Calculated properties

MnCo2Al3 (P4/mmm, no. 123) by HSE06 (remark: doubtful: the cell isn't fully relaxed) → cell volume per atom 12.4 Å3/atom
Cu2SiS4 (I-42m) by MACE-MPA-0 (machine-learned potential) (remark: doubtful: it relaxed to a cell whose proportions differ from the given one's by over 8%) → cell volume per atom 19.7 Å3/atom
Au2AsSe (R-3m, no. 166) by r²SCAN → cell volume per atom 19.8 Å3/atom
ZrTi3Ge2 (Fmm2, no. 42), +0.8% uniaxial strain along [100] by SevenNet-0 (machine-learned potential) → cell volume per atom 17.7 Å3/atom
Ga3AlPAs3 (Pmm2, no. 25), -3% uniaxial strain along [100] by PBEsol+D3(BJ) → cell volume per atom 21.5 Å3/atom
ZrTi2MoZn2 (Cmmm, no. 65), +3% uniaxial strain along [001] by r²SCAN → cell volume per atom 16.6 Å3/atom
Cl (Cmce), at 1.5 GPa by HSE06+D3 → cell volume per atom 26.0 Å3/atom [experimental value: Cl (Cmce) at ambient pressure: volume = 27.89 Å³/atom (55 K, diffraction)]
CsMg3ZnBiAs2 (Pmm2) by HSE06 → cell volume per atom 28.5 Å3/atom
HfPdSb (P-62m, no. 189) by CHGNet 0.3.0 (machine-learned potential) → cell volume per atom 19.5 Å3/atom
Ac2SiI2 (P-3m1, no. 164), +2% biaxial strain in the (0001) plane by MACE-MPA-0+D3(BJ) (machine-learned potential) → cell volume per atom 38.4 Å3/atom
Ge7C (Pm) by GGA-PBEsol → cell volume per atom 19.8 Å3/atom
MnCo7 (Fm-3m, no. 225), +1% biaxial strain in the (001) plane by MEAM (force field) → cell volume per atom 11.2 Å3/atom
Nb4W5Mo (P4/mmm, no. 123) by GGA-PBEsol → cell volume per atom 16.3 Å3/atom
Ta3BC3 (Imm2, no. 44) by GGA-PBEsol → cell volume per atom 10.3 Å3/atom
Al3MoC4 (R-3m) by HSE06 → cell volume per atom 9.7 Å3/atom
SrLaVO4 (Fmm2) by GGA-PBEsol (remark: doubtful: it relaxed to a cell whose proportions differ from the given one's by over 8%) → cell volume per atom 13.1 Å3/atom